Simulation summary

Sr5Bi2Te2 in R-3m by r2SCAN+rVV10 -> calculated VBM–CBM gap 1.7 eV
Ba6Sc2Al3IrO15 in P-6m2 by r²SCAN -> net magnetization 0.0 μB per atom
TaWMo in P4/nmm, isolated Cu solute atom by r²SCAN -> E_sol(Cu) 1.80 eV, Cu dissolution enthalpy under solute-saturated conditions 1.80 eV, volume change per Cu solute atom -1.9 Å^3, ΔH_sol(saturation) − ΔH_sol(elemental reference) 0.00 eV
S-phase MgCuAl2(170) by r²SCAN -> surface energy 1.1 J/m²
Ti15TeO32 in Fmm2 by r²SCAN -> net magnetization 0.0 μB per atom
Ni6Ir15Cu2Au4 in C2/m by r²SCAN -> E_f 0.0 eV per atom
Tl2WO4 in P212121 by r2SCAN+rVV10 -> E_f -1.8 eV per atom [experiment: Tl2WO4 (phase not stated): formation enthalpy = -1159 kJ/mol (298 K)]
Ti3GeO8 in C2/m by HSE -> E_f -2.8 eV per atom
Mg32TeSe25S6 in P-6m2 by GGA-PBEsol -> density 4.00 g/cm3, decomposition energy ΔEd (compound minus competing phases) 24 meV/atom
HgZn2Be2S5 in P2/c by r2SCAN+rVV10 -> net magnetization 0.0 μB per atom
Sr2ZnHfO5 in Ima2, ion: Cu, by: interstitial, directions: 1 by a search for hops corrected in HSE06 (with a learned potential, which alone relaxed some or all structures) -> Em (Cu_i, lowest-barrier path, HSE06) 0.7 eV
Tl2ReTc3O16 in P-1 by HSE -> calculated VBM–CBM gap 2.9 eV
ZnMoO4 in P2/c by HSE -> calculated minimum direct energy gap 3.57 eV, calculated Eg (with SOC) 3.56 eV [experiment: optical gap = 3.17 eV (at an unstated temperature, by optical absorption, on a powder of microcrystals), band gap = 3.17 eV (powder, diffuse reflectance)]
Cs2SnS3 in Cmcm by r²SCAN -> density 3.88 g/cm3, decomposition energy ΔEd (compound minus competing phases) 39 meV/atom, cohesive energy of the solid 3.34 eV per atom
CaO2 in I4/mcm by r2SCAN+rVV10 -> B0 126 GPa
CaHf6C5Bi2 in R-3m by r²SCAN -> density 11.50 g/cm3, decomposition energy ΔEd (compound minus competing phases) 133 meV/atom, cohesive energy of the solid 6.79 eV per atom, DOS(EF) 0.34 per eV per atom
CuBe2GaTe4 in I-42m by r2SCAN+rVV10 -> modulus of rigidity (G) 34 GPa, tensile modulus 86 GPa
AgCuMgSiTe4 in Pc by HSE -> calculated minimum direct energy gap 1.59 eV
Ca24Sn3XeO32 in P4/mmm by r2SCANh -> cell volume per atom 15 Å^3/atom
LaY2N3 in P61 by r²SCAN -> B0 119 GPa
Li9Ti20N30 in C2/m by r²SCAN -> B0 214 GPa
Cd4ZnBe3S8 in P-4 by r2SCAN+rVV10 -> cell volume per atom 20 Å^3/atom
Ra3GaN3 in P4/mmm by r²SCAN -> cell volume per atom 25 Å^3/atom
NaBaSnTaO6 in P42/mmc, (114) surface by r²SCAN -> surface energy 1.7 J/m²